First-principles data

ordered AlP0.25As0.75 (P-4m2); MN12-SX; calculated smallest direct gap: 2.206 eV
RuCu3Al4 (Cmmm); HSE12s+SOC; calculated band gap: 0.00 eV
Y2TiNbGe2 (P-4m2); LDA; magnetic moment: 0.00 μB/atom
LiCdPTe4 (I-4), -1.6% uniaxial strain along [110]; LDA; calculated smallest direct gap: 0.884 eV
ordered NaIn0.5Ga0.5S2 (I-4); MACE-MPA-0 (machine-learned potential); bulk modulus: 33 GPa
Ag2Rh5 (I4/mmm), +3% uniaxial deformation along [001]; PBEsol; density of states within about 0.2 eV of the Fermi level: 1.145 states/eV per atom; energy relative to the unstrained cell: 7.556 meV/atom; uniaxial stress, positive in tension: 5.613 GPa
ilmenite-type zinc metasilicate, at 10 GPa; r²SCAN (remark: without LO-TO splitting); highest zone-center phonon: 830 cm-1
BaBi2O4 (C2/m); HSE06; calculated smallest direct gap: 2.716 eV
Sc8In (I4/mmm); HSE06; density of states within about 0.4 eV of the Fermi level: 1.206 states/eV per atom
Cd3Se2Te (I-4m2); HSE06; lattice constant a: 4.450 Å; lattice constant c: 18.80 Å; density: 5.558 g/cm³; mean distance to the nearest neighbour: 2.700 Å; mean distance from Se to its 4 nearest neighbours: 2.678 Å
CAsO3 (R-3m); LDA; formation energy: -1.20 eV/atom
BaNiGa (P-6m2); r²SCAN; density: 5.826 g/cm³; mean distance to the nearest neighbour: 2.768 Å; lattice constant a: 4.180 Å; lattice constant c: 5.004 Å; mean distance from the Ga site to its 3 nearest neighbours: 2.414 Å
CoRuAu2 (I-4m2); HSE06 (remark: without LO-TO splitting); highest zone-center phonon: 186 cm-1
Ta3Mo2 (R-3m); PBEsol (remark: without LO-TO splitting); highest zone-center phonon: 237 cm-1
ordered Mg0.4Zn0.6O (R3m); rigid-ion Morse (force field); volume: 11.8 Å³/atom
ZrTi3C4 (Pmmm); PBEsol; density of states within about 0.2 eV of the Fermi level: 0.157 states/eV per atom
KLuIn2Br6 (R3); PBEsol; bulk modulus: 14 GPa
KSrP (R-3m); r²SCAN; lowest optical phonon at the zone centre (negative if imaginary): 81.08 cm⁻¹; mean lattice thermal conductivity at 300 K: 2.171 W/(m K); lattice thermal conductivity across the c axis at 300 K: 1.926 W/(m K); lattice thermal conductivity along the c axis at 300 K: 2.662 W/(m K); mean lattice thermal conductivity at 300 K with a single isotope of each element: 2.177 W/(m K)
rock-salt indium monoarsenide (Fm-3m); HISS; volume: 22.5 Å³/atom [observed: InAs (F-43m): volume = 27.79 Å³/atom (diffraction)]
Na2H2SSe (Pm); PBEsol; electron effective mass: 0.30 m_e
TiPdSi (F-43m); PET-OMAD-S (machine-learned potential) (remark: without LO-TO splitting); highest zone-center phonon: 298 cm-1
ordered In0.2Ga0.4Al0.4P (I-4m2); PET-OMat-S (machine-learned potential); volume: 21.9 Å³/atom
BAl3P3As (P3m1); PBEsol; electron effective mass: 0.21 m_e
YbIn2Sb2 (P-3m1), using the YbCd2Sb2 cell parameters; LDA (VWN); density of states within about 0.2 eV of the Fermi level: 0.621 states/eV per atom
BaFe2C2 (I4/mmm); PBEsol; volume: 13.5 Å³/atom
BaSrH3Cl (C2/m); optB88-vdW; hole mass (harmonic mean over directions): 0.379 m_e
PtTiNb2S8 (P3m1), (0001) in-plane biaxial strain of +1.2%; r²SCAN+D3(BJ); lowest optical phonon at the zone centre (negative if imaginary): 22.17 cm⁻¹
Ni3Sn (P63/mmc), +0.8% biaxial strain in the (10-10) plane; SevenNet-l3i5 (machine-learned potential) (remark: without LO-TO splitting); highest zone-center phonon: 251 cm-1
PtS6F2 (C2/m), using the NiS6F2 cell parameters; rVV10 (remark: without LO-TO splitting); highest zone-center phonon: 512 cm-1
SrHfF6 (Fm-3m); r²SCAN (remark: doubtful: two programs disagree under PBEsol); formation energy: -4.13 eV/atom
AlB4P3As2 (R3m); PBEsol; formation energy: -0.17 eV/atom
SrCaRu2Si2 (P4mm); r²SCAN; lattice constant a: 4.270 Å; lattice constant c: 7.084 Å; density: 4.962 g/cm³; mean distance to the nearest neighbour: 2.625 Å; mean distance from Si to its 4 nearest neighbours: 2.398 Å